Calculated properties

Q: What does r²SCAN give for Zn3Al2S6 (C2)?
A: The volumetric mass density is 3.27 g cm⁻³, the energy relative to the most stable decomposition products is 20 meV/atom and the cohesive energy (E_coh) is 3.77 eV/atom.

Task: estimate the r²SCAN result for a Pt3CuSn4(10-12) slab (P-3m1).
Answer: γ_surf 1.13 J/m^2

Task: estimate the r²SCAN result for PbPtF6 (R-3).
Answer: high-frequency dielectric constant ε∞ (r2SCAN) 3.47

Q: What does r²SCAN give for the (10-10) surface of Ta36InSi17C18 (P-6m2)?
A: The γ_surf is 1.97 J/m^2.

Q: What does HSE06 with spin-orbit coupling give for Li2BiSbSe4 (R-3m)?
A: The calculated energy gap is 0.77 eV.

Task: estimate the HSE result for Zn6GaHfTiO4N5 (Cc).
Answer: mean atomic volume 12.4 Å³ per atom

Q: What does r²SCAN give for Ti3WC4 (R-3m)?
A: The magnetization M is 0.00 μB/atom.

Q: What does r²SCAN give for ThCoGe2 (Cmcm)?
A: The mean atomic volume is 18.8 Å³ per atom.

Q: What does r²SCAN give for a W2Tc3(1 1 1) slab (P4_2/mnm)?
A: The γ_surf is 3.28 J/m^2.

Q: What does r²SCAN+rVV10 give for CuHgBeAlTe4 (P222_1)?
A: The formation enthalpy is -0.34 eV/atom.

Q: What does r²SCAN give for Lu2PtSi3 (P6/mmm)?
A: The volumetric mass density is 9.43 g cm⁻³, the energy relative to the most stable decomposition products is -55 meV/atom, the cohesive energy (E_coh) is 5.71 eV/atom and the density of states at the Fermi energy is 0.31 per eV per atom.

Task: estimate the r²SCAN+rVV10 result for SrLu2HfS6 (C2/m) (element: S).
Answer: surface sulfur vacancy formation energy 4.64 eV

Q: What does r²SCAN give for Hf24Os30Ga11 (I4/m)?
A: The formation enthalpy is -0.64 eV/atom.

Q: What does GGA-PBEsol give for a CsTh2Te3(01-12) slab (P-3m1)?
A: The electron work function is 2.76 eV.

When LaInO3 (Pnma) is measured, the volume is 13.97 Å³/atom (295 K, diffraction).
Task: estimate the r²SCAN result for orthorhombic lanthanum indate (Pnma).
Answer: mean atomic volume 14.1 Å³ per atom

Q: What does r²SCAN+rVV10 give for zirconium tungstate (ZrW2O8) (C2)?
A: The modulus of elasticity in shear is 59 GPa and the Young's modulus (Y) is 144 GPa.